Simulation summary

Calculations on Mg2Zn3S3Se2 [R3m] with r2SCAN yield a cell volume per atom of 22.1 A^3/atom.

Calculations on Zr4AgGa [I422] (-0.8% uniaxial strain along [100]) with HISS yield a cell volume per atom of 20.8 A^3/atom.

Calculations on Ba₄SSe₃ [No. 166] with r2SCAN yield a cell volume per atom of 35.8 A^3/atom.

With r2SCAN+rVV10, we obtain for boron nitride [No. 216] a cell volume per atom of 5.9 A^3/atom. When BN (F-43m) is measured, the volume is 5.91 Å³/atom (diffraction).

Calculations on FeInSrF₆ [No. 156] with r2SCAN+rVV10 yield a cell volume per atom of 13.5 A^3/atom.

Calculations on Zn₃Rh₂La [No. 191] with PET-OMat-S (machine-learned potential) yield a cell volume per atom of 17.9 A^3/atom.

Calculations on SnSiO₄ [No. 65] ((010)-plane biaxial strain: +3%) with OFR2 yield a cell volume per atom of 10.5 A^3/atom.

With TM, we obtain for Mo₂NbHfC₄ [No. 65] a cell volume per atom of 10.9 A^3/atom.